Simulation summary

Sn3Zr5 in #193
functional: r2SCAN
formation energy from the elements: -0.6 eV/atom
experimental value: formation enthalpy = -570 kJ/mol

KP2Rh2 in #139
functional: r2SCAN
formation energy from the elements: -0.9 eV/atom

DyTiO3Cl in C2/m
functional: HSE06
formation energy from the elements: -3.3 eV/atom

Ir2Sc3 in #139
functional: r2SCAN+rVV10
formation energy from the elements: -0.9 eV/atom